Simulation summary

Crystal	Functional	Volume per atom [A^3/atom]	experimental value
cubic lead zirconium oxide	SevenNet-l3i5 (machine-learned potential)	14.9	PbZrO3 (Pbam): volume 14.27 Å³/atom (100 K, diffraction)